{"formula": "ZrTiGe2O8", "sg": "Cm", "case": "neutral Ge vacancy (5-fold site), 36-atom cell", "xc": "GGA-PBEsol", "net spin moment of the cell [μB]": 4, "largest spin moment on one atom [μB]": 0.775}
{"formula": "YPt3As", "sg": "I4mm, no. 107", "case": "Ni_Pt defect (8-fold site), 1 of 15 replaced", "xc": "r2SCAN meta-GGA", "substitution energy [eV]": 0.3}
{"formula": "Tl2PdHgCl6", "sg": "C2/m, no. 12", "case": "(010) facet, 10.2 Å thin film", "xc": "HSE06 hybrid DFT", "electron affinity [eV]": 4.3}
{"formula": "NbW2", "sg": "P-3m1, no. 164", "xc": "MACE-MPA-0 (machine-learned potential)", "formation energy [eV per atom]": -0.1}
{"formula": "CaYSe2F", "sg": "P4/nmm, no. 129", "case": "neutral V_Se defect (next to 1 Y), 30-atom supercell, elemental reference states", "xc": "r²SCAN+D3(BJ)-ATM", "formation energy [eV]": 3.0}
{"formula": "Ag2HgGeSe3Te", "sg": "Cm", "case": "Cu substituting for Ag, 1 in 8", "xc": "r2SCAN meta-GGA", "calculated gap between filled and empty levels [eV]": 0.000}
{"formula": "MgSnGe2O6", "sg": "C2/c, no. 15", "case": "(001) facet, 8.0 Å thin film", "xc": "GGA-PBEsol", "electron affinity [eV]": 3.9}
{"formula": "Ag2HgSnSe4", "sg": "Pmn2_1, no. 31", "case": "Bi_Ag defect, 1 of 8 replaced", "xc": "GGA-PBEsol", "remark": "doubtful", "substitution energy [eV]": 0.7}
{"formula": "BaTaSe3", "sg": "P6_3/mmc, no. 194", "case": "(10-10) facet, 12.3 Å thin film", "xc": "GGA-PBEsol", "density of states within about 0.2 eV of the Fermi level [states/eV per atom]": 0.377}
{"formula": "KAcSeTe", "sg": "R3m, no. 160", "case": "neutral Se_Te defect, 28-atom supercell, elemental reference states", "xc": "GGA-PBEsol", "formation energy [eV]": -0.6}
{"formula": "cubic Laves phase TaCo2", "xc": "OFR2", "density of states within about 0.4 eV of the Fermi level [states/eV per atom]": 1.441, "spin polarisation near the Fermi level [%]": -16.93, "largest spin moment on one atom [μB]": 0.405}
{"formula": "stibnite Sb2S3", "case": "Se_S defect (2-fold site), 1 of 24 replaced", "xc": "r²SCAN+rVV10", "remark": "doubtful: it includes the strain energy of another functional's geometry", "substitution energy [eV]": 0.2}
{"formula": "Pt5Cu6Zn", "sg": "Immm", "case": "neutral Cu-on-Pt antisite (site 2 of 3), 36-atom cell", "xc": "GGA-PBEsol", "remark": "doubtful: the average over energy may be far from the value at the Fermi level itself, and can even change the other way", "density of states within about 0.4 eV of the Fermi level [states/eV per atom]": 0.587}
{"formula": "TiS2I2", "case": "Sb_S defect (site 1 of 2) in a sheet, 1 of 12 replaced", "xc": "vdW-DF-C09", "remark": "doubtful: it includes the strain energy of another functional's geometry", "substitution energy [eV]": 1.9}
{"formula": "Ga5Al3As2Sb6", "sg": "Pm", "case": "Ge substituting for As (next to 2 Al and 2 Ga), 1 in 4", "xc": "r2SCAN meta-GGA", "substitution energy [eV]": 1.2}
{"formula": "Mg2Ti3AlS8", "sg": "R-3m", "case": "Au substituting for Mg, 1 in 4", "xc": "vdW-DF-cx", "density of states within about 0.4 eV of the Fermi level [states/eV per atom]": 0.541, "spin polarisation near the Fermi level [%]": 46.84, "net spin moment of the cell [μB]": 4.179, "largest spin moment on one atom [μB]": 0.645}
{"formula": "Cu2HgBr3I", "sg": "Cm, no. 8", "case": "neutral Br_I defect, 35-atom supercell, elemental reference states", "xc": "PET-OMat-S (machine-learned potential)", "formation energy [eV]": -0.2}
{"formula": "Mg3CdTe4", "sg": "P-4m2, no. 115", "case": "As_Te defect (next to 2 Cd and 2 Mg), 1 of 16 replaced", "observed": "Mg3CdTe4 (alloy, F-43m): band gap = 2.8 eV (film)", "xc": "HSE06 hybrid DFT", "calculated widest gap near the Fermi level [eV]": 2.393, "calculated gap between filled and empty levels [eV]": 0.000}
{"formula": "UCuPO", "sg": "P4/nmm, no. 129", "case": "(100) facet, 7.4 Å thin film", "xc": "HSE06 hybrid DFT", "remark": "doubtful: it includes the strain energy of another functional's geometry", "surface energy [J/m²]": 1.4}
{"formula": "2H-NbS2", "sg": "P63/mmc", "case": "Ge substituting for S, 6.25% Ge", "xc": "r²SCAN+rVV10", "lattice constant a [Å]": 3.331, "lattice constant c [Å]": 11.91, "mean distance from the doped site to its 3 nearest neighbours [Å]": 2.418, "change in volume per atom [%]": -1.484}
{"formula": "Hf4Pt4AlInSb2", "sg": "I-4, no. 82", "xc": "N12", "mean electron effective mass [electron masses]": 0.73}
{"formula": "Pb7Se4Te3", "sg": "Cm, no. 8", "case": "neutral Se_Pb defect (site 2 of 7), 42-atom host supercell", "xc": "OFR2", "calculated gap between filled and empty levels [eV]": 0.111}
{"formula": "Mg4NbSbAs6", "sg": "Cm, no. 8", "xc": "DFT-LDA", "remark": "doubtful: it includes the strain energy of another functional's geometry", "energy of mixing from Mg2SbAs3 and Mg2NbAs3 in the Cmc21 structure [meV/atom]": 55.74}
{"formula": "Rb2PtH6", "sg": "Fm-3m", "case": "(110) surface, 6.0 Å film", "xc": "sX-LDA", "electron affinity [eV]": 1.3}